Calculated properties

| Formula | Space group | Case | Functional | Remark | Result | experiment |
|---|---|---|---|---|---|---|
| BiSbSe2Te | No. 160 | nanosheet, 1 layer | DFT (PBEsol) | - | hole mass (harmonic mean over directions) 0.487 m_e | - |
| SnGeBi4Te8 | No. 8 | - | DFT (r2SCAN) | doubtful: the gap is so narrow that the bands may be inverted | hole mass (harmonic mean over directions) 0.444 m_e | - |
| Bi2Te2S | - | nanosheet | PBE+D3(BJ) | doubtful | hole mass (harmonic mean over directions) 0.354 m_e | - |
| NaLiCO3 | C2/m | - | PBE+D4 | doubtful | hole mass (harmonic mean over directions) 2.519 m_e | - |
| Al12SbP3As8 | Cm | - | DFT (r2SCAN) | - | hole mass (harmonic mean over directions) 0.291 m_e | - |
| Sb2SSeTe | R3m | - | r2SCAN+D3(BJ) | doubtful | hole mass (harmonic mean over directions) 0.296 m_e | - |
| Cd3SSe2 | No. 36 | - | GLLB-SC | - | hole mass (harmonic mean over directions) 0.342 m_e | - |
| Zn4SSeTe2 | Cm | - | DFT (r2SCAN) | - | hole mass (harmonic mean over directions) 0.264 m_e | - |
| hafnium(IV) chloride (HfCl4) | No. 13 | - | DFT (r2SCAN) | doubtful | hole mass (harmonic mean over directions) 1.692 m_e | - |
| WMoSeTe3 | C2/m | sheet, 1 layer | PW91 | - | hole mass (harmonic mean over directions) 0.568 m_e | - |
| Cs3RbPt2Cl12 | P-4m2 | - | DFT (PBE) | doubtful | hole mass (harmonic mean over directions) 3.636 m_e | - |
| ordered LiBr0.75Cl0.25 | No. 221 | - | DFT (PBE) | - | hole mass (harmonic mean over directions) 1.170 m_e; shear modulus (Hill average) 17.00 GPa; Young's modulus (Hill average) 42.37 GPa; energy of mixing from LiCl and LiBr in the Fm-3m structure 10.35 meV/atom; Poisson's ratio (Hill average) 0.246; longitudinal speed of sound in a polycrystal 4.008 km/s | - |
| K4AgAuSb2 | No. 12 | - | PBEsol+D3 | - | hole mass (harmonic mean over directions) 1.127 m_e | - |
| Ta4Fe4Bi3Sb | No. 215 | - | DFT (r2SCAN) | - | hole mass (harmonic mean over directions) 0.927 m_e; energy of mixing from TaFeSb and TaFeBi in the F-43m structure 3.919 meV/atom | - |
| beta-PbO | Pbcm | sheet, 2 layers | revPBE+D3(BJ) | - | hole mass (harmonic mean over directions) 1.385 m_e | - |
| Mo3S5Se | Cm | - | DFT (LDA) | - | hole mass (harmonic mean over directions) 0.706 m_e | - |
| ordered GeS0.5Se0.5 | No. 11 | - | DFT (r2SCAN) | doubtful | hole mass (harmonic mean over directions) 0.458 m_e | - |
| β-gallium monosulfide | - | nanosheet, 1 layer | revPBE+D3(BJ) | - | hole mass (harmonic mean over directions) 3.540 m_e | - |
| ordered Hf0.5Zr0.5Cl4 | No. 3 | - | PBE+D3(BJ) | doubtful | hole mass (harmonic mean over directions) 2.056 m_e | - |
| ordered As2S1.5Se1.5 | No. 8 | - | DFT (LDA) | doubtful | hole mass (harmonic mean over directions) 0.678 m_e | - |
| SnPtS2Se2 | C2/m | - | GLLB-SC | - | hole mass (harmonic mean over directions) 0.391 m_e | - |
| Mg2GeSiN4 | No. 7 | - | DFT (PBEsol) | - | hole mass (harmonic mean over directions) 1.633 m_e | - |
| PbCdHgZn3Se6 | Cm | - | rev-vdW-DF2 | doubtful | hole mass (harmonic mean over directions) 1.186 m_e | - |
| Rb2Tl2BrCl5 | No. 107 | - | DFT (PBEsol) | - | hole mass (harmonic mean over directions) 0.556 m_e | - |
| Hf2ZrS6 | No. 148 | nanosheet, 1 layer | DFT (LDA) | - | hole mass (harmonic mean over directions) 0.225 m_e | - |
| 3R-molybdenum(IV) selenide | No. 160 | nanosheet, 5 layers | DFT (LDA) | - | hole mass (harmonic mean over directions) 0.880 m_e | - |
| Ti2GeO6 | No. 5 | - | DFT (PBE) | doubtful | hole mass (harmonic mean over directions) 2.643 m_e | - |
| ordered W0.5Mo0.5O3 | No. 31 | - | DFT (PBE) | - | hole mass (harmonic mean over directions) 1.772 m_e | - |
| orthorhombic GeS | Pnma | - | r2SCAN+rVV10 | - | hole mass (harmonic mean over directions) 0.458 m_e | hole mass 1.59 m_e (orthorhombic layered, along b, 77 K, ARPES) |
| 3R-silver indium oxide | - | - | DFT (PBEsol) | doubtful: the gap is so narrow that the bands may be inverted | hole mass (harmonic mean over directions) 0.809 m_e | - |
| ordered MoS1.5Se0.5 | No. 6 | nanosheet, 2 layers | DFT (LDA) | - | hole mass (harmonic mean over directions) 0.897 m_e | - |
| ordered GaTe0.5Se0.5 | No. 186 | nanosheet, 1 layer | PBE+D3(BJ) | - | hole mass (harmonic mean over directions) 0.192 m_e | - |